crystal	space group	system	functional	result	measured
Li3BiF6	P-1, triclinic	gap: HSE06, wavelength: 589, thickness: 500	an independent-particle absorption spectrum (r²SCAN, shifted to HSE06's gap)	theoretical absorption onset relative to the band gap 0.29 eV; spread of the absorption onset energy E_onset between polarisations 0.15 eV; α at λ = 589 nm 0.00 per μm; photovoltaic efficiency limit for an absorber thickness of 500 nm 0.0 %; real part of the complex refractive index at 589 nm 1.64; birefringence value (Δn) at λ = 589 nm 0.027	-
ErTiGe	P4/nmm, tetragonal	-	DFT-PBE	ρ_calc 7.71 g/cc; energy relative to competing phases -22 meV atom⁻¹; N(EF) 0.82 per eV per atom	-
stannite-type Cu2CdSnS4	-	-	hybrid DFT (HSE06)	theoretical Eg 1.1 eV	optical gap = 1.37 eV
Zr3Ni3Zn3H2	P-62m, hexagonal	-	DFT (r2SCAN)	enthalpy of formation -0.5 eV atom⁻¹	-
MgZrF6	R-3, rhombohedral	-	DFT (r2SCAN)	average volume per atom 15 A^3/atom	-
Cs2CuAuI6	I4/mmm, tetragonal	-	r²SCAN+rVV10	theoretical Eg 0.7 eV	-
ScPd2Ge	Pnma, orthorhombic	-	DFT (r2SCAN)	ρ_calc 8.19 g/cc; cohesive energy (E_coh) 4.87 eV atom⁻¹; N(EF) 0.37 per eV per atom	-
NaCuTe	P-43m, cubic	-	DFT (r2SCAN)	average volume per atom 27 A^3/atom	NaCuTe (P4/nmm): volume = 22.73 Å³/atom (diffraction)
Ca2(CO3)F2	Ama2, orthorhombic	-	DFT-PBE	enthalpy of formation -2.8 eV atom⁻¹	-
ZnVF6	P-1, triclinic	-	r²SCAN+U	enthalpy of formation -2.9 eV atom⁻¹	-
LiCo2F6	P42/mnm, tetragonal	-	DFT (r2SCAN)	enthalpy of formation -2.5 eV atom⁻¹	-
BiSn2Se2I3	Cmc21, orthorhombic	-	HSE06 with spin-orbit coupling	theoretical Eg 1.2 eV	-
Rb2NaAu3Bi2	P2/m, monoclinic	-	hybrid DFT (HSE06)	theoretical Eg 1.0 eV	-
La3SbSe3	Cc, monoclinic	-	r²SCAN+rVV10	enthalpy of formation -2.1 eV atom⁻¹	-
Rb2Y2SnSe5	P21/m, monoclinic	-	r²SCAN+rVV10	net magnetic moment μ 0.0 μ_B/atom	-
rock-salt LiCl	-	-	r²SCAN0	theoretical Eg 9.1 eV	band gap = 9.5 eV (NaCl structure, approximate value)